First-principles data

Compound	Space group	experiment	Method	Result
Y2CeLi3Se6	C2/m	-	r2SCAN meta-GGA	splitting between the top valence band and the next same-spin band 1.32 eV; energy separation between the spin-up and spin-down valence-band maxima 1.28 eV
AlGa5In	P4/mmm	-	r2SCAN meta-GGA	worst-axis resistivity scaling figure of merit ρ0 × λ 10.7 ×10⁻¹⁶ Ω m²
AuMg3	P-3c1	-	r2SCAN meta-GGA	worst-axis resistivity scaling figure of merit ρ0 × λ 20.7 ×10⁻¹⁶ Ω m²
CoTiSc	P-62m	-	r2SCAN meta-GGA	average Bader charge of Sc 1.43 e; average Bader charge of Ti 0.89 e; average Bader charge of Co -2.32 e
Zn4PtMg	P6/mmm	-	r2SCAN meta-GGA	volume-normalised absorption cross-section of a small spherical particle in water over 400–700 nm 14 μm²/μm³; volume-normalised absorption cross-section of a small spherical particle in water over 700–1350 nm 3.6 μm²/μm³
Pt3Rh4Mo	I4/mmm	-	r2SCAN meta-GGA	lightness in the CIE L*a*b* color space 89; color coordinate a* 1; CIELAB b* 3; CIELAB chroma C* 3
Sn2Ta2O7	Fd-3m	-	r2SCAN meta-GGA	energy spacing of the two uppermost valence bands 0.00 eV
W3NbS8	Pmm2	-	r2SCAN+rVV10	mean Bader basin volume V_Bader of Nb 11.8 Å³; mean Bader basin volume V_Bader of W 13.0 Å³; mean Bader basin volume V_Bader of S 21.2 Å³
CuP2Se	Pbca	-	r2SCAN+rVV10	calculated Eg 0.86 eV
Na2YbC2O6F	C2/c	-	r2SCAN meta-GGA	electric field gradient Vzz at F -3.62 ×10²¹ V/m²; quadrupole asymmetry parameter for fluorine 0.28
Ir4MgY2Ge3	P-4m2	-	r2SCAN meta-GGA	reflectivity for light of wavelength 450 nm 49 %; reflectivity for light of wavelength 550 nm 47 %; reflectivity for light of wavelength 633 nm 49 %; reflectivity for light of wavelength 650 nm 50 %
wurtzite BAs	-	-	r2SCAN meta-GGA	elastic modulus c11 345 GPa; elastic modulus c12 53.4 GPa; elastic modulus c13 21.3 GPa; elastic modulus c33 388 GPa; elastic modulus c44 116 GPa
VSiTe	P4/nmm	-	r2SCAN+rVV10	electric field gradient Vzz at Te -7.54 ×10²¹ V/m²; quadrupole asymmetry parameter for tellurium 0.13
BiBa4AsO	Cmcm	-	r2SCAN+rVV10	bulk modulus 39 GPa
ScCoSr2PO3	P4/nmm	-	r2SCAN meta-GGA	log-log slope of magnetic moment versus volume 0.71; incompressibility K 104 GPa
Y3LiSi2O8F2	C2/c	-	r2SCAN meta-GGA	band gap Eg neglecting spin-orbit coupling (r2SCAN) 6.02 eV
NpCl5	I4/m	-	r2SCAN+rVV10 shifted to the HSE06 gap	photon energy at which the direct absorption coefficient reaches 1 μm⁻¹ 2.88 eV; calculated excess of the optical onset over the energy gap 0.03 eV; photon energy at which the direct absorption coefficient reaches 10 μm⁻¹ 3.58 eV; α_direct at λ = 589 nm 0.00 per μm; ideal solar conversion efficiency of a 0.5 micron thick PV cell without phonon-assisted absorption 3.2 %
C11H14BrNO3	P21	-	r2SCAN+rVV10	me* (DOS) 15 mₑ; electron effective density of states (Nc) at 300 K 1.5e+21 cm^-3; E_CB2 − E_CB1 0.00 eV; effective mass of a hole (m*h) 19 mₑ; density-of-states mass md* for holes 14 mₑ; NV (300 K) 1.3e+21 cm^-3
KNb3O12Se2	Pbcm	-	r2SCAN meta-GGA	K 3p electron count per atom (filled states) 6.0; occupied K 3p band center relative to the valence band maximum -11.49 eV; Nb 4d electron count per atom (filled states) 2.5; occupied Nb 4d band center relative to the valence band maximum -3.54 eV; Se 4p electron count per atom (filled states) 2.0; occupied Se 4p band center relative to the valence band maximum -4.79 eV
GaIr4Sc2Si3	P-4m2	-	r2SCAN meta-GGA	worst-axis resistivity scaling figure of merit ρ0 × λ 19.3 ×10⁻¹⁶ Ω m²
UMgNaBr6	P-31c	-	r2SCAN+U	calculated Eg 2.51 eV
La2Au4GaSi3	P-4m2	-	r2SCAN meta-GGA	Ga quadrupolar coupling magnitude 29.1 MHz; Ga NQR frequency ν_NQR (highest line) 14.5 MHz
Ag2SeS3	Cc	-	r2SCAN shifted to the HSE06 gap	refractive index at 589 nm nearly normal to the ab plane 2.71; n (E ∥ b, λ = 589 nm) 3.14; refractive index for 589 nm light polarised at an angle of 4° to the a-axis 3.20
CuLa4Se3	P2/c	-	r2SCAN+rVV10	average volume per atom 28.1 A^3/atom
K2NiZr2F12·6H2O	P21/c	-	r2SCAN+U	linear pressure coefficient of Eg -44.8 meV/GPa; calculated volumetric deformation potential of the energy gap 1.21 eV; calculated slope of the minimum direct gap vs. ln(V/V0) 0.37 eV; log-log slope of magnetic moment versus volume -0.01; incompressibility K 27.0 GPa
Zn4Cu5Te3O18	C2/c	-	r2SCAN+U	mean Bader basin volume V_Bader of Cu 9.4 Å³; mean Bader basin volume V_Bader of Zn 9.8 Å³; mean Bader basin volume V_Bader of Te 8.6 Å³; mean Bader basin volume V_Bader of O 12.4 Å³
Ga3Pd4La2	Cmce	-	r2SCAN meta-GGA	ε″ (interband, 0.5 eV) 91; ε″ (interband, 0.75 eV) 52; ε″ (interband, 1 eV) 41; ε″ (interband, 1.25 eV) 28; ε″ (interband, 1.5 eV) 24; ε″ (interband, 2 eV) 16
In5Pd6Sc	Cmmm	-	r2SCAN meta-GGA	electric field gradient Vzz at Sc -0.36 ×10²¹ V/m²; quadrupole asymmetry parameter for scandium 0.95; Sc quadrupolar coupling magnitude 1.93 MHz; Sc NQR frequency ν_NQR (highest line) 0.374 MHz
Pd6Ca2Ge	R-3m	-	r2SCAN meta-GGA	ε″ (interband, 0.5 eV) 43; ε″ (interband, 0.75 eV) 31; ε″ (interband, 1 eV) 23; ε″ (interband, 1.25 eV) 22; ε″ (interband, 1.5 eV) 22; ε″ (interband, 2 eV) 19
Zr2LaF11	Ibam	-	r2SCAN meta-GGA	F 2p electron count per atom (filled states) 5.5; occupied F 2p band center relative to the valence band maximum -1.46 eV
FeCaSbO5	C2/c	-	r2SCAN+U	me* (DOS) 2.7 mₑ; electron effective density of states (Nc) at 300 K 1.1e+20 cm^-3; separation between the lowest conduction band and the next one of the same spin 0.12 eV; effective mass of a hole (m*h) 3.4 mₑ; density-of-states mass md* for holes 3.6 mₑ; NV (300 K) 1.7e+20 cm^-3
Ni2Na2B12O21	C2/c	volume = 9.78 Å³/atom (diffraction)	r2SCAN+U	average volume per atom 9.8 A^3/atom